{"formula": "IrRu", "sg": "P-3m1, #164", "xc": "GGA-PBEsol", "lattice parameter a [Å]": 2.709, "lattice parameter c [Å]": 8.623, "crystal density [g/cm³]": 17.77, "mean nearest-neighbor separation [Å]": 2.628}
{"formula": "alpha-CaF2", "case": "at 16 GPa", "xc": "GGA-PBEsol", "lattice parameter a [Å]": 5.179, "crystal density [g/cm³]": 3.733, "mean nearest-neighbor separation [Å]": 2.243, "shortest Ca–neighbor distance in the first coordination shell [Å]": 2.243, "maximum distance from Ca to its first-shell neighbors [Å]": 2.243, "dilatation ΔV/V [%]": -12.66, "lab value": "CaF2 (Fm-3m) at ambient pressure: density 3.179 g/cm³ (298 K, given as specific gravity); CaF2 (fluorite type, Fm-3m) at ambient pressure: a = 5.463 Å"}
{"formula": "SrMg2N2", "sg": "P-3m1", "case": "-1.6% uniaxial strain along [11-20]", "xc": "GGA-PBEsol", "lattice parameter a [Å]": 3.603, "lattice parameter c [Å]": 6.349, "crystal density [g/cm³]": 3.860, "mean nearest-neighbor separation [Å]": 2.254, "shortest Mg–neighbor distance in the first coordination shell [Å]": 2.141, "maximum distance from Mg to its first-shell neighbors [Å]": 2.247, "lab value": "unstrained SrMg2N2 (P-3m1): a = 3.622, c = 6.359 Å"}
{"formula": "CMoW", "sg": "R3m, #160", "xc": "GGA-PBEsol", "lattice parameter a [Å]": 2.957, "lattice parameter c [Å]": 14.48, "crystal density [g/cm³]": 13.25, "mean nearest-neighbor separation [Å]": 2.108}